Calculated properties

* ZrTiTe4 in P2/m, sheet, 2 layers: PBE+D3(BJ) work function 4.89 eV
* CuSe2 in Pnnm, (001) surface, 9.5 Å film: GGA-PBEsol work function 5.13 eV
* NbSiAs, (100) film, ~10 Å thick, outermost As replaced by Sn: GGA-PBEsol work function 4.47 eV
* Ni, (0001) film, ~10 Å thick, outermost Ni replaced by Co: r²SCAN work function 5.19 eV
* ZrCo2Si2 in I4/mmm, No. 139, (100) slab, film 3.7 angstroms in thickness: revPBE work function 4.50 eV
* ZrMo3Se3Te5 in Pm, sheet, 2 layers: r2SCAN+rVV10 (remark: doubtful) work function 5.47 eV
* La, (0001) film, ~9 Å thick, outermost La replaced by Y: PBE+SOC work function 3.30 eV
* Al2Ti, (010) film, slab thickness of about 12 Å: LDA work function 4.45 eV
* hcp Cd, (0001) slab, film 13.2 angstroms in thickness: r²SCAN work function 3.92 eV [measured: Cd (hcp, P63/mmc): work function 4.08 eV]
* VSi2, (0001) film, ~11 Å thick, outermost V replaced by Ti: GGA-PBE (remark: doubtful) work function 3.56 eV
* Bi3Se4 in R-3m, No. 166, sheet, 2 monolayers: PBE+D3(BJ) work function 4.57 eV
* Sn2Ge2Se7O, sheet: GGA-PBEsol work function 5.59 eV
* Ni2Ru2SiGe in P3m1, No. 156, (11-20) slab, film 6.2 angstroms in thickness: GGA-PBE work function 4.82 eV
* SnGeBi4Se8, Pb_Bi (site 3 of 4) in a sheet, 12.5% Pb doping: HSE03 (remark: doubtful) work function 5.93 eV
* PtRh in P4/mmm, No. 123, (110) slab, film 3.8 angstroms in thickness: GGA-PBEsol work function 5.65 eV
* Zn2EuPAs in P3m1, No. 156, (11-20) slab, film 6.1 angstroms in thickness: GGA-PBEsol work function 3.53 eV
* lautite (CuAsS), (010) slab, film 7.5 angstroms in thickness: r²SCAN work function 5.18 eV
* TiOCl in Pmmn, No. 59, sheet, 1-layer slab: r2SCAN+D3(BJ) work function 5.08 eV
* trigonal Te, (0001) slab, film 21.8 angstroms in thickness: GGA-PBE work function 4.59 eV [measured: Te (P3121): work function 4.95 eV]
* HfSe2, Br_Se in a sheet, 4.17% Br doping: GGA-PBE work function 4.92 eV
* BiSbSe2Te, I_Se (next to 1 Bi and 2 Sb) in a sheet, substitution level 1/8: HSE03 (remark: doubtful) work function 4.52 eV
* NiSi2P3, (010) film, thickness t ≈ 11 Å (ordered-cell indices): r²SCAN work function 5.72 eV
* Rh, (001) slab, film 9.5 angstroms in thickness: GGA-PBEsol work function 5.21 eV [measured: Rh (fcc, Fm-3m): work function 4.8 eV (photoelectric)]
* Co2C in Pnnm, No. 58, (100) slab, film 6.5 angstroms in thickness: LDA work function 5.03 eV
* Ir3Mo in Pm-3m, No. 221, (111) slab, film 6.7 angstroms in thickness: GGA-PBEsol work function 5.41 eV
* MgAg2 in Cmcm, (001) surface, 9.5 Å film: r²SCAN (remark: doubtful: the k-mesh, or the interpolation on it, may be too coarse) work function 4.18 eV
* Pd2Rh in P-3m1, No. 164, (0001) slab, film 6.7 angstroms in thickness: GGA-PBEsol work function 5.22 eV
* WNbSi4 in C2/m, No. 12, (100) slab, film 12.0 angstroms in thickness: r²SCAN work function 4.34 eV
* BiSb3Te6, P_Te (site 5 of 6) in a sheet, substitution level 1/12: PBE+D3 (remark: doubtful) work function 4.80 eV
* NbW2S4Se2 in Cm, No. 8, sheet, 1-layer slab: r2SCAN+D3(BJ)+SOC work function 5.71 eV
* rock salt TaC, (110) slab, film 9.5 angstroms in thickness: optB88-vdW work function 4.35 eV [measured: TaC (Fm-3m): work function 3.8 eV]
* C54 TiSi2 in Fddd, (100) surface, 8.4 Å film: GGA-PBE work function 3.95 eV [measured: TiSi2 (Fddd): work function 3.95 eV]